Calculated properties

formula, symmetry, case, measured, method, remark, incompressibility [GPa]
Y-124 (Y124), -, -, "bulk modulus = 118 GPa (powder, neutron diffraction)", "vdW-DF-cx, Reuss's bound, as under hydrostatic pressure", -, 116
hexagonal gallium(II) sulfide, -, -, bulk modulus = 37 GPa, LDA, -, 36
cubic magnesium germanide, -, -, "bulk modulus = 54.6 GPa (single crystal, from measured single-crystal elastic constants)", LDA, -, 56
L12-ordered CoPt3, -, -, -, B3LYP, -, 185
β-dimolybdenum nitride, -, -, Mo2N (phase not stated): bulk modulus = 301 GPa, PBE+U, -, 117
Mn3Sn, P63/mmc, -, "bulk modulus = 64.5 GPa (hexagonal kagome, antiferromagnetic, single crystal, 300 K, resonant ultrasound spectroscopy)", r²SCAN, -, 72
Ca(OH)2, P-3m1, -, "bulk modulus = 31.6 GPa (single crystal, Brillouin scattering)", "LAK, Reuss's bound, as under hydrostatic pressure", -, 41
cubic ETO, -, -, "bulk modulus = 180.9 GPa (cubic perovskite, powder, 300 K, high-pressure x-ray diffraction)", vdW-DF3-opt2, -, 189
MAX-phase V2GeC, -, -, bulk modulus = 165 GPa (MAX phase), vdW-DF2, -, 143
eta′-Cu6Sn5, -, -, bulk modulus = 84.4 GPa (ultrasonic pulse-echo), PBE+D3, -, 94
beryllium aluminum silicate, P6/mcc, -, "bulk modulus = 180 GPa (beryl, hexagonal, single crystal, single-crystal elasticity measurement)", BEEF-vdW, -, 169
ReO3-type scandium trifluoride, -, -, "bulk modulus = 61 GPa (290 K, neutron powder diffraction)", rVV10, -, 93
tetragonal titanium beryllide, -, -, "bulk modulus = 136 GPa (ceramic, ultrasonic velocity)", LDA, -, 137
terbium tetraboride, P4/mbm, -, "bulk modulus = 176.1 GPa (powder, 295 K, diamond-cell XRD to 10 GPa)", r2SCAN+rVV10, -, 189
famatinite-type Cu3SbSe4, -, -, -, HSE, -, 59
perovskite KZnF3, Pm-3m, -, "bulk modulus = 79.97 GPa (cubic perovskite, 295 K, adiabatic, from single-crystal elastic constants, ultrasonic pulse)", RPBE, -, 59
half-Heusler titanium cobalt antimonide, F-43m, -, -, LDA, -, 168
CeNiC2, Amm2, -, -, "r2SCAN+D4, Reuss's bound, as under hydrostatic pressure", -, 138
NbRh3, Pm-3m, -, -, MS2, -, 283
zircon-type gadolinium vanadate, -, -, "bulk modulus = 114.6 GPa (powder, ultrasonic measurements)", optB88-vdW, -, 128
NaSi3BO8, P-1, -, "bulk modulus = 69 GPa (reedmergnerite, single crystal, high-pressure X-ray diffraction)", revPBE, -, 63
K2Hg(CN)4, Fd-3m, -, -, PBE+D3, -, 16
Ti2GeC MAX phase, -, -, bulk modulus = 211 GPa (MAX phase), "r2SCAN, Reuss's bound at 300 K", -, 159
magnesia, Fm-3m, -, "bulk modulus = 162.8 GPa (single crystal, adiabatic, ultrasonic)", SCAN, -, 175
pseudobrookite-type magnesium dititanate, -, based on the r2SCAN crystal structure, "bulk modulus = 158 GPa (karrooite (pseudobrookite type), disordered cations, K' fixed at 4, high-pressure X-ray diffraction)", RPA, -, 183
LiH, Fm-3m, -, bulk modulus = 32.35 GPa (from measured elastic constants), vdW-DF-cx, -, 34
NaMnF3, Pnma, -, -, revPBE, -, 52
Be4Si2O7(OH)2, Cmc21, -, "bulk modulus = 70 GPa (bertrandite, single crystal, isothermal, static compression)", vdW-DF2, -, 79
tetragonal zircon BVO, -, -, BiVO4 (C2/c): bulk modulus = 150 GPa, AM05, -, 115
scheelite-type hafnium germanate, -, -, bulk modulus = 242 GPa (high-pressure angle-dispersive powder X-ray diffraction), r²SCAN, -, 243
half-Heusler ZrCoSb, F-43m, -, bulk modulus = 135 GPa, BEEF-vdW, -, 132
rutile nickel(II) fluoride, P42/mnm, -, bulk modulus = 119 GPa, PBE+D3, D3 may have made this false, 114